Q: What does r²SCAN give for the (110) surface of HfTaMn2 (P4/mmm) (6.5 Å film) (remark: doubtful)?
A: The work function φ is 4.45 eV.

Q: What does GGA-PBEsol give for a (10-11) film of CoNi2Al2 (about 9 Å thick (on the ordered crystal's own axes), with Si for the outermost Al)?
A: The density of states within about 0.2 eV of the Fermi energy is 0.872 states/eV per atom, the spin polarization P close to the Fermi level is -19.87 % and the largest on-site spin moment is 0.503 μB.

Q: What does SevenNet-0+D3(BJ) (machine-learned potential) give for scheelite-type lutetium phosphate?
A: The formation energy is -3.10 eV atom⁻¹.
Experimentally, LuPO4 (I41/amd) has a formation enthalpy of -1956 kJ/mol, or -3.378 eV/atom (powder, 298.15 K, oxide-melt solution calorimetry).

Q: What does HSE06+D3(BJ) give for Cd replacing Ga (site 2 of 4) in ordered GaSe₀.₇₅S₀.₂₅ (P6̄m2, no. 187) (12.5% Cd doping) (remark: doubtful)?
A: The total spin moment m_s of the cell is 0.200 μB and the largest on-site spin moment is 0.052 μB.

Task: estimate the r²SCAN result for a neutral Zn antisite on the Mn site in MnAuZn₂ (I4̄m2, no. 119) (simulation box of 32 atoms).
Answer: density of states within about 0.4 eV of the Fermi energy 0.335 states/eV per atom, spin polarization P close to the Fermi level -21.45 %, total spin moment m_s of the cell 27.95 μB and largest on-site spin moment 4.107 μB

Q: What does MACE-MPA-0 (machine-learned potential) give for a neutral Sb antisite on the Ga site in In₂GaSb₃ (P2₁, no. 4) (24-site supercell, all Δμ = 0 relative to the elemental phases)?
A: The energy of formation is 1.13 eV.

Q: What does GGA-PBEsol give for ordered Hf₀.₅Ti₀.₅Ag₅ (I4/mmm, no. 139)?
A: The formation energy is 0.01 eV atom⁻¹.

Task: estimate the r²SCAN result for the (110) surface of Ti4Fe5Al (P4/mmm) (4.1 Å film) (remark: doubtful).
Answer: mean nearest-neighbour (NN) spacing 2.484 angstrom, extent of the slab's atomic coordinates along the surface normal 3.126 angstrom and smallest interatomic separation 2.474 angstrom

Q: What does HSE give for ZnCoTe₂O₆ (P2₁/c, no. 14)?
A: The mean interatomic distance between cobalt and its 6 nearest neighbouring atoms is 2.169 angstrom and the mean interatomic distance between zinc and its 6 nearest neighbouring atoms is 2.181 angstrom.

Q: What does r²SCAN give for a (100)-oriented matlockite-type gadolinium oxychloride surface (5.8 Å thick)?
A: The net spin moment is 2.33 μ_B/atom.

Task: estimate the OFR2 result for a neutral missing Au atom in BaAu₃Ga₂ (P6/mmm, no. 191) (simulation box of 36 atoms).
Answer: density of states within about 0.4 eV of the Fermi energy 0.452 states/eV per atom

Task: estimate the GGA-PBEsol result for a (010)-oriented Sr₂Cu surface (Pnma, no. 62) (4.3 Å thick).
Answer: work function φ 2.58 eV

Task: estimate the PET-OMat-S+D3(BJ) (machine-learned potential) result for Se replacing P (site 2 of 3) in In₃Ga₄P₃As₄ (Cm, no. 8) (1/9 substitution).
Answer: substitutional energy -0.19 eV

Q: What does r²SCAN give for a neutral Y self-interstitial in barium yttrium oxide (Fd3̄m, no. 227) (28-site supercell, all Δμ = 0 relative to the elemental phases) (remark: doubtful: the cell, or its vacuum, may be too small for this result)?
A: The energy of formation is 3.20 eV.

Q: What does HSE give for a neutral missing Ba atom in BaPtIn₅ (P4/mmm, no. 123) (28-site supercell, all Δμ = 0 relative to the elemental phases) (remark: doubtful: it includes the strain energy of another functional's geometry)?
A: The energy of formation is 2.16 eV.

Task: estimate the SevenNet-0 (machine-learned potential) result for Ca4Mg4Si3Ge (I4mm).
Answer: B_0 54 GPa

Q: What does HSE give for I replacing Se in Hf₅Se₄ (I4/m, no. 87) (1/12 substitution)?
A: The density of states within about 0.4 eV of the Fermi energy is 0.325 states/eV per atom.

Task: estimate the HISS result for a (112̄0)-oriented ordered CdS₀.₄Se₀.₆ surface (R3m, no. 160) (6.3 Å thick).
Answer: calculated band gap 2.83 eV

Q: What does GGA-PBEsol give for Ti₂Co (Fd3̄m, no. 227)?
A: The formation energy is -0.31 eV atom⁻¹.

Task: estimate the PET-OMat-S (machine-learned potential) result for NbMoSi (P6̄2m, no. 189) (remark: without LO-TO splitting).
Answer: maximum zone-center phonon frequency (no LO-TO splitting) 444 cm⁻¹

Q: What does PBEsol+SOC give for a two-dimensional (2D) nanosheet of MnPdTe₂ (R3m, no. 160) (1-layer-thick film)?
A: The density of states within about 0.2 eV of the Fermi energy is 0.523 states/eV per atom, the largest on-site spin moment is 3.646 μB and the largest orbital moment magnitude on any atom is 0.023 μB.

Task: estimate the BLYP result for Sr₆S₅Se (C2/m, no. 12).
Answer: calculated band gap 2.52 eV

Q: What does DFT-LDA give for Sn substituting for Al in Sc2ZnAl2 (P4/mbm) (1 in 16) (remark: doubtful: it includes the strain energy of another functional's geometry)?
A: The substitutional energy is -0.17 eV.

Task: estimate the PET-OMat-S (machine-learned potential) result for a neutral missing Sb atom (site 5 of 7) in InGa₆Sb₇ (P1, no. 1) (28-site supercell, all Δμ = 0 relative to the elemental phases) (remark: doubtful: a label or description may not fit the structure that was computed).
Answer: energy of formation 2.35 eV

Q: What does r²SCAN give for Sc₂PdPt₃Zn₃ (Cm, no. 8)?
A: The mass per unit volume is 11.57 g/cm^3, the mean nearest-neighbour (NN) spacing is 2.669 angstrom, the lattice parameter a is 8.507 angstrom, the unit-cell parameter b is 4.107 angstrom, the lattice parameter c is 8.306 angstrom and the lattice angle β of the conventional cell is 104.7 degrees.

Q: What does optB88-vdW give for a (110)-oriented SrCa₂Zn₃ surface (P4/mmm, no. 123) (10.4 Å thick)?
A: The work function φ is 3.15 eV.

Q: What does HSE give for Sc₄InAl₃N₈ (R3m, no. 160)?
A: The calculated maximum bandgap in the neighbourhood of the Fermi energy is 1.405 eV and the calculated E_gap (HOMO-LUMO) is 1.405 eV.

Q: What does GGA-PBEsol give for InSn₁₁O₆F₆Br₆ (P1, no. 1)?
A: The largest on-site spin moment is 0.218 μB.

Task: estimate the r²SCAN result for a neutral missing Ga atom (4-fold site) in Ba₃Ga₅ (P6₃/mmc, no. 194) (simulation box of 32 atoms).
Answer: mean outward displacement of first-shell atoms from the defect site -0.125 angstrom and greatest distance moved by any host atom 0.262 angstrom

Task: estimate the GGA-PBEsol result for ScCu5Sn2 (P4/mmm).
Answer: density of states within about 0.4 eV of the Fermi energy 0.326 states/eV per atom

Task: estimate the LAK result for a neutral missing Ti atom in Hf₃Ti₂Ge₃ (P6₃/mcm, no. 193) (simulation box of 32 atoms).
Answer: density of states within about 0.4 eV of the Fermi energy 0.535 states/eV per atom

Task: estimate the r²SCAN result for a (010)-oriented Ga₃N₂P surface (Cmc2₁, no. 36) (8.8 Å thick).
Answer: E_vac − E_CBM 3.71 eV